Computed values

compound	space group	system	method	remark	result	measured
wurtz-kesterite Cu2ZnSiS4	-	under biaxial strain of -1.5% in the (001) plane	r2SCAN	-	lattice constant a 6.020 Å; lattice constant b 6.273 Å; lattice constant c 9.591 Å; density 4.106 g/cm³; mean distance to the nearest neighbour 2.190 Å; shortest distance from Si to its first shell of neighbours 2.134 Å	Cu2ZnSiS4 (Pc): a = 6.134 Å (synchrotron powder X-ray diffraction, on the paper's own axes); unstrained Cu2ZnSiS4 (orthorhombic, Pmn21): density = 3.964 g/cm³ (calculated from X-ray cell)
H4SnNCl3	R3	under 1.5 GPa	HSE06+D3	-	volume 18 Å³/atom	-
Er2CuAu	Fm-3m	-	PET-OMat-S (machine-learned potential)	without LO-TO splitting	highest zone-center phonon 114 cm-1	-
Sr3InO	Pm-3m	-	HSEsol	-	volume 27 Å³/atom	-